DFT results

Formula	Space group	Functional	Result	measured
rhombohedral GaAlInYO₆	R3	PBEsol	stiffness matrix element C33 199.1 GPa; stiffness matrix element C44 78.19 GPa; maximum zone-centre vibrational frequency of the computational cell 681.7 1/cm; excess enthalpy over a mechanical mixture of R3 In₂AlGaO₆ and R3 Y₂AlGaO₆ 17.91 meV/atom; polycrystalline Poisson's ratio ν (Hill average) 0.283; longitudinal wave speed c_L in a polycrystal 6.665 km s⁻¹	-
MgCdZnO3	P3m1	PBE	stiffness matrix element C33 265.5 GPa; stiffness matrix element C44 53.98 GPa	-
tetragonal SnZr₂GeO₈	I4̄2m	r2SCAN	stiffness matrix element C33 323.7 GPa; stiffness matrix element C44 44.81 GPa; maximum zone-centre vibrational frequency of the computational cell 749.4 1/cm; polycrystalline Poisson's ratio ν (Hill average) 0.345; longitudinal wave speed c_L in a polycrystal 7.053 km s⁻¹; transverse sound velocity v_t of the polycrystalline aggregate 3.433 km s⁻¹	-
rhombohedral Nb₃TaLi₂Na₂O₁₂	R3	LDA	stiffness matrix element C33 233.8 GPa; stiffness matrix element C44 63.51 GPa; maximum zone-centre vibrational frequency of the computational cell 918.4 1/cm; polycrystalline Poisson's ratio ν (Hill average) 0.256; longitudinal wave speed c_L in a polycrystal 6.322 km s⁻¹; transverse sound velocity v_t of the polycrystalline aggregate 3.621 km s⁻¹	-
rhombohedral ordered LiMg₀.₇₅Cd₀.₂₅	R3̄m	LDA	stiffness matrix element C33 74.98 GPa; stiffness matrix element C44 16.34 GPa; polycrystalline Poisson's ratio ν (Hill average) 0.251	-
trigonal BiSnCuAu	P3m1	PBE	stiffness matrix element C33 119.4 GPa; stiffness matrix element C44 23.23 GPa	-
PtNi4Al5	P4/mmm	PBEsol	stiffness matrix element C33 219.0 GPa; stiffness matrix element C44 115.9 GPa; polycrystalline Poisson's ratio ν (Hill average) 0.329; longitudinal wave speed c_L in a polycrystal 5.942 km s⁻¹; transverse sound velocity v_t of the polycrystalline aggregate 2.997 km s⁻¹; Debye temperature derived from elastic moduli 434.0 K	-
tetragonal In₂La₆CO	P4/mmm	PBE	stiffness matrix element C33 119.0 GPa; stiffness matrix element C44 35.76 GPa	-
hexagonal V₂ScN₂Br	P6̄m2	PBE	stiffness matrix element C33 374.1 GPa; stiffness matrix element C44 31.06 GPa; polycrystalline Poisson's ratio ν (Hill average) 0.304; longitudinal wave speed c_L in a polycrystal 6.630 km s⁻¹; transverse sound velocity v_t of the polycrystalline aggregate 3.519 km s⁻¹; Debye temperature derived from elastic moduli 496.1 K	-
WMoGe2Si2	P4mm	PBEsol	stiffness matrix element C33 445.9 GPa; stiffness matrix element C44 182.6 GPa; polycrystalline Poisson's ratio ν (Hill average) 0.177	-
Ta2VC3	I4/mmm	PBEsol	stiffness matrix element C33 679.7 GPa; stiffness matrix element C44 175.3 GPa; polycrystalline Poisson's ratio ν (Hill average) 0.224	-
TiNbCN	P-6m2	PBEsol	stiffness matrix element C33 629.0 GPa; stiffness matrix element C44 137.7 GPa; polycrystalline Poisson's ratio ν (Hill average) 0.341	TiNbCN (alloy, Fm-3m): Poisson's ratio = 0.22 (sound velocity)
ScInAlN3	P3m1	PBE	stiffness matrix element C33 416.9 GPa; stiffness matrix element C44 101.0 GPa; polycrystalline Poisson's ratio ν (Hill average) 0.255; longitudinal wave speed c_L in a polycrystal 7.804 km s⁻¹; transverse sound velocity v_t of the polycrystalline aggregate 4.474 km s⁻¹; Debye temperature derived from elastic moduli 665.5 K	-
rhombohedral Pb₂La₃Ca₃	R3̄m	PBEsol	stiffness matrix element C33 71.69 GPa; stiffness matrix element C44 21.52 GPa; polycrystalline Poisson's ratio ν (Hill average) 0.224; longitudinal wave speed c_L in a polycrystal 3.300 km s⁻¹; transverse sound velocity v_t of the polycrystalline aggregate 1.968 km s⁻¹; Debye temperature derived from elastic moduli 205.7 K	-
hexagonal ordered W₀.₂₅Mo₀.₇₅N	P6̄m2	PBEsol	stiffness matrix element C33 809.3 GPa; stiffness matrix element C44 243.9 GPa	-
trigonal GaBP₂	P3m1	PBEsol	stiffness matrix element C33 310.4 GPa; stiffness matrix element C44 66.55 GPa; polycrystalline Poisson's ratio ν (Hill average) 0.205; empirically estimated Vickers hardness 12.37 GPa; longitudinal wave speed c_L in a polycrystal 7.622 km s⁻¹; transverse sound velocity v_t of the polycrystalline aggregate 4.641 km s⁻¹	-
K2Sn2AsSb	P3m1	PBE	stiffness matrix element C33 32.41 GPa; stiffness matrix element C44 12.61 GPa; polycrystalline Poisson's ratio ν (Hill average) 0.250; longitudinal wave speed c_L in a polycrystal 3.177 km s⁻¹; transverse sound velocity v_t of the polycrystalline aggregate 1.835 km s⁻¹; Debye temperature derived from elastic moduli 184.8 K	-
trigonal ordered HfSe₁.₅S₀.₅	P3̄m1	PBE+D3(BJ)	stiffness matrix element C33 44.21 GPa; stiffness matrix element C44 13.12 GPa; maximum zone-centre vibrational frequency of the computational cell 288.2 1/cm; excess enthalpy over a mechanical mixture of P3̄m1 HfS₂ and P3̄m1 HfSe₂ 2.732 meV/atom	-
hexagonal MoNbB₄	P6/mmm	PBEsol	stiffness matrix element C33 458.7 GPa; stiffness matrix element C44 191.9 GPa	-